First-principles data

HfNb2Cd [Cmm2, #35] by r2SCAN+rVV10 → atomic volume 19.3 Å3/atom
CsScO2 [Pna21, #33], gap: HSE06, wavelength: 589, thickness: 500 by r2SCAN+rVV10 with independent particles and HSE06's gap, at long wavelengths → n(0) (IPA) 1.80, Δn(ω→0) in the IPA 0.004
RbRh2P2 [I4/mmm, #139], wavelength: 633, thickness: 10 by r2SCAN+rVV10 → chroma 10, fraction of incident solar radiation absorbed by a flat surface 61 %, luminous transmittance in daylight (10 nm film) 43 %, energy width of the hyperbolic regime 0.28 eV, polarization-dependent reflectance difference (633 nm) 1 points
CrVO4-type InVO4 by DFT-r2SCAN → frequency of the highest optical mode at q = 0 neglecting LO–TO splitting 943 cm-1, frequency of the most intense Raman mode in the 120–400 cm⁻¹ range 387 cm-1, Raman efficiency of the most intense line between 120 and 400 cm⁻¹ 153.5 10⁻⁹ per cm and steradian, combined scattering efficiency of all Raman peaks from 120 to 400 cm⁻¹ (longitudinal optical phonons omitted) 411.0 10⁻⁹ per cm and steradian, peak area of the strongest Raman mode in the 120–400 cm⁻¹ region normalized to the area of the entire spectrum 20 %; vs expt.: highest zone-centre phonon 918 cm⁻¹ (Raman)